DFT results

According to vdW-DF-C09, CaPbSe2 (space group P4/mmm) (remark: doubtful) has a ΔE_mix vs. Fm-3m CaSe and Fm-3m PbSe of 15.85 meV/atom. At the WC level, Zr2N2S (space group P-3m1) shows an orientationally averaged effective hole mass (harmonic average) of 0.416 m_e. According to TASK, half-Heusler TiNiSi ([001] axis strained uniaxially by +1.2%) has an orientationally averaged effective hole mass (harmonic average) of 0.898 m_e. At the PET-OMAD-S (machine-learned potential) level, trigonal MgCdHgS3 (space group P3m1, no. 156) (remark: doubtful) shows an orientation-averaged phonon thermal conductivity at 300 K of 2.765 W/(m K), a phonon thermal conductivity perpendicular to the c-axis at 300 K of 3.586 W/(m K), a κ_L along the c axis at 300 K of 1.122 W/(m K) and an average lattice thermal conductivity of the isotopically pure crystal at 300 K of 2.816 W/(m K). According to GGA-PBE, trigonal Ir2RhAg (space group P3m1, no. 156) has a cell volume per atom of 15.1 Å^3/atom. According to GGA-PBEsol, hawleyite (cadmium sulfide) (biaxially strained by +0.75% in the (110) plane) has a cell volume per atom of 24.9 Å^3/atom. In the lab, unstrained CdS (F-43m) shows a volume of 24.81 Å³/atom (diffraction). According to GGA-PBE, cubic Ga4SbP3 (space group P-43m, no. 215) has a cell volume per atom of 23.3 Å^3/atom. At the GGA-PBEsol level, cubic PbBr2 (lead bromide) (space group Fm-3m, no. 225) shows a polycrystalline Poisson's ratio ν (Hill average) of 0.373, a polycrystalline longitudinal sound velocity of 2.843 km/s, a S-wave velocity of the polycrystalline material of 1.279 km/s and an elastic-constant Debye temperature T_D of 135.2 K. At the r²SCAN level, rhombohedral RbS3Cl (space group R3m, no. 160) (remark: doubtful) shows a formation energy from the elements of -0.47 eV/atom. At the EAM (force field) level, hexagonal TiAgAl2 (space group P-6m2, no. 187) (remark: doubtful: it relaxed to a cell whose proportions differ from the given one's by over 8%) shows a cell volume per atom of 17.3 Å^3/atom. At the GGA-PBEsol level, GeSi3 (space group P-4m2) (-1.6% biaxial strain in the (001) plane) (remark: doubtful: the gap is so narrow that the bands may be crossed or inverted) shows a calculated minimum vertical band gap of 0.559 eV. At the GW (G0W0@PBE) level, rock-salt calcium telluride (space group Fm-3m, no. 225) (at p = 4 GPa) shows a calculated minimum vertical band gap of 3.738 eV. According to GGA-PBEsol, hexagonal InPd2Sb (space group P-6m2, no. 187) has a N(E) within ~0.2 eV of E_F of 0.488 states/eV per atom, an average Fermi velocity of 7.319 10⁵ m/s, a Voigt–Reuss–Hill shear modulus of 29.80 GPa, a VRH Young's modulus of 82.58 GPa, a stiffness matrix element C11 of 140.5 GPa and a stiffness matrix element C12 of 118.0 GPa. At the r²SCAN level, tetragonal GeSiO4 (space group I-4, no. 82) shows a formation energy from the elements of -2.40 eV/atom. At the GGA-PBE level, trigonal AuAg2Sb (space group P3m1, no. 156) shows a N(E) within ~0.2 eV of E_F of 0.334 states/eV per atom. According to GGA-PBEsol, tetragonal BaFe2P2 (space group I4/mmm, no. 139) has a bulk modulus of 100 GPa.